## LuMn2Si2 in I4/mmm, no. 139
LDA results
density of states within about 0.2 eV of the Fermi level: 0.539 states/eV per atom
spin polarisation near the Fermi level: 13.71 %
largest spin moment on one atom: 1.596 μB

## Zr4FeCo in I422, no. 97
r2SCAN+rVV10 results
density of states within about 0.4 eV of the Fermi level: 0.946 states/eV per atom

## ZnIn2SnAs4 in I-42m
HSE06 results
formation energy: -0.3 eV/atom

## In3Ni2 in Immm, no. 71
HSE06 results
formation energy: 0.0 eV/atom
experiment: In3Ni2 (P-3m1): formation enthalpy -104 kJ/mol (at 298 K)

## CuAlCOCl4 in P-1, no. 2, -1% uniaxial strain along [100]
r2SCAN+D3(BJ) results
remark: doubtful: the cell may not be fully relaxed
theoretical band gap: 4.1 eV

## Nb (columbium) in Fddd, no. 70
r2SCAN+SOC results
volume: 18 Å³/atom
experiment: Nb (Im-3m): volume 18.56 Å³/atom (diffraction)

## Hf3Zr2TiAu3Cu3 in Cmm2
SevenNet-0 (machine-learned potential) results
transverse speed of sound in a polycrystal: 1.292 km/s
elastic Debye temperature: 167.2 K

## Y4MgAg in P4/mmm
MACE-MPA-0 (machine-learned potential) results
shear modulus (Hill average): 20.05 GPa
Young's modulus (Hill average): 51.52 GPa
elastic constant C11: 68.35 GPa
elastic constant C12: 23.37 GPa
elastic constant C13: 34.59 GPa
elastic constant C33: 42.81 GPa

## cubic pyrochlore calcium pyrotantalate, -4.5% uniaxial strain along [111]
B3LYP+SOC results
theoretical smallest direct gap: 3.920 eV
energy relative to the unstrained cell: 24.19 meV/atom
uniaxial stress, positive in tension: -13.04 GPa

## AlSe (aluminium monoselenide) in Fm-3m, no. 225
r2SCAN+D3(BJ) results
formation energy: -0.4 eV/atom

## SnPt2S4Se2 in P3m1, no. 156, +1.5% uniaxial strain along [1-100]
rVV10 results
volume: 22 Å³/atom

## Al2GaPO7 in Cm, no. 8
GGA-PBEsol results
mean electronic relative permittivity: 3.121
long-wavelength refractive index (mean over directions): 1.767

## NaNO3 (nitrate of soda) in R32, no. 155
SevenNet-0 (machine-learned potential) results
lowest optical phonon at the zone centre (negative if imaginary): 56.88 cm⁻¹

## Mg4Rh2SnGe in P-6m2, no. 187
optB88-vdW results
theoretical band gap: 0.0 eV

## Ca2IrCuN2 in Pmmm, no. 47
HSE06 results
lowest optical phonon at the zone centre (negative if imaginary): 73.16 cm⁻¹

## Hg2SnSiAs4 in I-4, +2% biaxial strain in the (001) plane, other dimensions held
r²SCAN results
mean distance to the nearest neighbour: 2.509 Å
shortest distance from Sn to its first shell of neighbours: 2.661 Å
longest distance from Sn to its first shell of neighbours: 2.661 Å